{"formula": "BaMg5Sb4", "sg": "I-4m2", "xc": "HSE06", "computed smallest valence-to-conduction band separation at the same k-point [eV]": 1.22}
{"formula": "As2 Rb2 Si1", "sg": "Ibam, orthorhombic", "xc": "PBE", "net spin moment [μ_B/atom]": 0.00}
{"formula": "P3N3Br10", "sg": "Cm", "xc": "PBE+D3", "computed smallest valence-to-conduction band separation at the same k-point [eV]": 2.14}
{"formula": "silver lead uranium chloride (AgPbUCl6)", "sg": "P-3, trigonal", "xc": "r2SCAN+rVV10", "formation energy [eV atom⁻¹]": -1.69}
{"formula": "molybdenum chromium boride (Mo2CrB6)", "sg": "P6/mmm, hexagonal", "xc": "r2SCAN", "maximum atomic magnetic moment μ_max [Bohr magnetons]": 2.22, "volume magnetization μ_0M [T]": 0.00, "magnitude of the spin polarization at the Fermi level [%]": 0.0, "energy advantage of parallel spin alignment over the best alternative arrangement [meV per magnetic atom]": -3}
{"formula": "Be3 F2 O2", "sg": "Cmc2_1, orthorhombic", "xc": "r2SCAN+rVV10", "frequency of the lowest-lying optic mode at the zone centre [cm-1]": 128, "frequency of the highest optical mode at the Γ point (LO–TO splitting included) [cm-1]": 1097}
{"formula": "sodium zinc sulfide (Na2ZnS2)", "sg": "Ibam, orthorhombic", "xc": "r2SCAN+rVV10", "mass density [g/cm3]": 2.84, "signed distance to the hull of all other phases (positive above) [meV per atom]": 13, "E_coh [eV atom⁻¹]": 3.19}
{"formula": "potassium sodium nickel fluoride (K2NaNiF6)", "sg": "I4/mmm, tetragonal", "xc": "HSE06", "computed smallest valence-to-conduction band separation at the same k-point [eV]": 3.13}
{"formula": "ZnReN2", "sg": "P63/mmc", "xc": "r2SCAN", "net spin moment [μ_B/atom]": 0.00}
{"formula": "Li2C2O4 (lithium oxalate)", "sg": "P-1, triclinic", "case": "gap: HSE06, wavelength: 589, thickness: 500", "xc": "r2SCAN with independent particles and HSE06's gap", "IPA optical dielectric constant": 2.59}
{"formula": "lithium beryllium aluminum fluoride (Li3Be2Al2F13)", "sg": "P312, trigonal", "xc": "r2SCAN", "net spin moment [μ_B/atom]": 0.00}
{"formula": "Zr-In compound ZrIn", "sg": "P4/mmm, tetragonal", "xc": "r2SCAN", "rigidity modulus [GPa]": 55, "Young's modulus [GPa]": 140}
{"formula": "Fe6 N4 O8 Sr5", "sg": "C2, monoclinic", "xc": "r2SCAN", "maximum atomic magnetic moment μ_max [Bohr magnetons]": 3.44, "volume magnetization μ_0M [T]": 0.00, "energy advantage of parallel spin alignment over the best alternative arrangement [meV per magnetic atom]": -628.9}
{"formula": "rubidium scandium chloride (Rb3ScCl6)", "sg": "Fm-3m, cubic", "xc": "r2SCAN+rVV10", "net spin moment [μ_B/atom]": 0.00}
{"formula": "cesium manganese fluoride (CsMn2F5)", "sg": "I422, tetragonal", "xc": "r2SCAN", "formation energy [eV atom⁻¹]": -2.79}
{"formula": "nickel cobalt oxide (NiCoO3)", "sg": "R3, rhombohedral", "xc": "r2SCAN+rVV10", "net spin moment [μ_B/atom]": 0.20}
{"formula": "Be2 F1 N1", "sg": "Pmmn, orthorhombic", "xc": "r2SCAN+rVV10", "mass density [g/cm3]": 2.81, "signed distance to the hull of all other phases (positive above) [meV per atom]": 123, "E_coh [eV atom⁻¹]": 5.35}
{"formula": "rubidium manganese chloride (Rb4Mn3Cl12)", "sg": "Im-3m, cubic", "xc": "r2SCAN+U", "maximum atomic magnetic moment μ_max [Bohr magnetons]": 4.05, "volume magnetization μ_0M [T]": 0.30, "magnitude of the spin polarization at the Fermi level [%]": 100, "energy advantage of parallel spin alignment over the best alternative arrangement [meV per magnetic atom]": 11}
{"formula": "C5H3NCl4", "sg": "Cm", "xc": "r2SCAN+D4", "average volume per atom [Å^3/atom]": 16.6}
{"formula": "MnF (manganese monofluoride)", "sg": "R-3m, rhombohedral", "xc": "r2SCAN+U", "signed distance to the hull of all other phases (positive above) [meV per atom]": 369}
{"formula": "iron cobalt gallium silicide (Fe2Co4GaSi)", "sg": "R-3m, rhombohedral", "xc": "r2SCAN", "mass density [g/cm3]": 8.28, "signed distance to the hull of all other phases (positive above) [meV per atom]": -8, "E_coh [eV atom⁻¹]": 4.82, "electronic density of states at the Fermi level N(E_F) [per eV per atom]": 0.16}
{"formula": "lutetium scandium silver silicide (LuScAg2Si2)", "sg": "P-6m2, hexagonal", "xc": "r2SCAN", "average volume per atom [Å^3/atom]": 18.6}
{"formula": "Sr4Hf3O10", "sg": "I4/mmm", "xc": "r2SCAN", "mass density [g/cm3]": 7.05, "signed distance to the hull of all other phases (positive above) [meV per atom]": 30, "E_coh [eV atom⁻¹]": 6.76}
{"formula": "thulium manganese germanide (TmMnGe)", "sg": "Pnma, orthorhombic", "xc": "r2SCAN", "remark": "4f moments left out", "net spin moment [μ_B/atom]": 0.00}
{"formula": "sodium platinum arsenide (NaPt4As2)", "sg": "Amm2, orthorhombic", "xc": "r2SCAN", "net spin moment [μ_B/atom]": 0.00}
{"formula": "Cr1 H1 O2 Sr1", "sg": "P4/mmm, tetragonal", "xc": "PBE", "average volume per atom [Å^3/atom]": 11.1}
{"formula": "gold gallium oxide (AuGaO2)", "sg": "R-3m, rhombohedral", "xc": "r2SCAN+rVV10", "mass density [g/cm3]": 10.42, "signed distance to the hull of all other phases (positive above) [meV per atom]": 3, "E_coh [eV atom⁻¹]": 4.51}
{"formula": "neptunium silicide (Np3Si4)", "sg": "Cmmm, orthorhombic", "xc": "r2SCAN", "formation energy [eV atom⁻¹]": -0.51}
{"formula": "potassium titanium phosphide (K2TiP2)", "sg": "P-4m2, tetragonal", "xc": "r2SCAN", "high-frequency dielectric constant ε_∞ (r2SCAN)": 9.17}
{"formula": "TiH2", "sg": "P63/mmc", "xc": "r2SCAN", "average volume per atom [Å^3/atom]": 7.2, "lab value": "TiH2 (Fm-3m): volume 7.42 Å³/atom (diffraction)"}
{"formula": "niobium rhenium nitride (Nb2Re2N3)", "sg": "P6_3/mmc, hexagonal", "xc": "PBE", "incompressibility [GPa]": 345}
{"formula": "chromium oxide (Cr3O8)", "sg": "P-3, trigonal", "xc": "r2SCAN", "computed band-gap energy [eV]": 0.47}